Simulation summary

1. PbCO3 (Pnma): PET-OMAD-S (machine-learned potential) atomic volume 14.7 Å³ per atom [experiment: volume 13.54 Å³/atom (diffraction)]
2. FePd2Pt (Pmmm): r2SCAN+rVV10 atomic volume 14.4 Å³ per atom
3. tetragonal ScGaN₂ (P4̄m2, #115): DFT-LDA calculated bandgap 2.03 eV
4. half-Heusler MnPtSn (F4̄3m, #216), under an applied pressure of 3 GPa: DFT (PBEsol) unit cell dimension a 6.069 Å, crystal density 10.96 g/cm3, average distance from each atom to its closest neighbor 2.628 Å, minimum first-shell distance around Pt 2.628 Å, longest Pt–X distance (X = first-shell neighbor) 2.628 Å, relative change in volume ΔV/V0 -2.414 % [experiment: MnPtSn (cubic half-Heusler, F-43m) at ambient pressure: a = 6.25 Å (300 K, powder XRD)]
5. orthorhombic WVO₄ (Cmmm, #65): PET-OMat-S (machine-learned potential) (remark: doubtful: it relaxed to a cell whose proportions differ from the given one's by over 8%; without LO-TO splitting) highest phonon wavenumber at q = 0 (without LO–TO splitting) 822 1/cm
6. monoclinic InGaP₂ (Cm, #8), under an applied pressure of 1.5 GPa: PBE+D3 hole eff. mass (directional harmonic avg.) 0.178 m_0
7. hexagonal InGa₂P₃ (P6₃mc, #186): GFN1-xTB (tight binding) second-order elastic constant C44 28.57 GPa, νH 0.291, estimated Vickers hardness (empirical correlation) 5.291 GPa, polycrystalline longitudinal sound velocity 5.392 km/s, aggregate shear-wave velocity VS 2.925 km/s, θD^el 339.4 K
8. V2Mo2O11 (R-3m): MACE-MPA-0+D3(BJ) (machine-learned potential) lowest zone-center optical phonon frequency (negative if imaginary) -280.6 1/cm
9. monoclinic Te₈Se (C2, #5): DFT (PBEsol) (remark: without LO-TO splitting) highest phonon wavenumber at q = 0 (without LO–TO splitting) 158 1/cm
10. monoclinic CuNbO₃ (Cc, #9): MACE-MPA-0+D3(BJ) (machine-learned potential) (remark: without LO-TO splitting) highest phonon wavenumber at q = 0 (without LO–TO splitting) 764 1/cm
11. Ru2NiSi6 (I4/mmm): DFT (PBEsol) lowest zone-center optical phonon frequency (negative if imaginary) 107.2 1/cm
12. TaWS₄, free-standing 2D crystal: DFT (PBEsol) work function 5.87 eV
13. monoclinic HfTaSe₂Te₂ (Cm, #8): DFT (PBE) (remark: doubtful: it includes the strain energy of another functional's geometry) formation energy per atom -0.75 eV per atom
14. monoclinic SbP₄TaO₁₀ (Pc, #7): r2SCAN meta-GGA calculated bandgap 2.06 eV
15. monoclinic GeSi₃O₈ (C2, #5), +1.6% strain along [010], no Poisson relaxation: TPSS calculated bandgap 5.17 eV
16. monoclinic Tl₂Y₂S₃O (Pm, #6), biaxial ε∥ = -1%, (001) plane: DFT (PBEsol) hole eff. mass (directional harmonic avg.) 0.399 m_0, strain-induced change in total energy 1.800 meV/atom, average of the two in-plane principal stresses (tension taken as positive) -1.153 GPa